formula & space group & method & atomic volume [Å³ per atom] & measured \\
\hline
Ca3Au3InAs2 & P-62m & r²SCAN & 21.8 & - \\
CdAs$_{2}$ & Pna2$_{1}$, #33 & r2SCAN+D4 & 27.1 & - \\
La$_{4}$O$_{5}$S & P-3m1, #164 & r²SCAN & 18.1 & - \\
MgPtGa2 & F-43m & r²SCAN & 16.2 & - \\
Na2MgPb & P63/mmc & r²SCAN & 28.5 & volume 28.75 Å³/atom (293 K, diffraction) \\
ThIr3P & I4mm & GGA-PBEsol & 17.0 & - \\
NaGe$_{2}$As$_{2}$ & R-3m, #166 & r2SCAN+rVV10 & 21.7 & - \\
Ti$_{2}$AlSb$_{3}$ & P-4m2, #115 & r²SCAN & 20.4 & - \\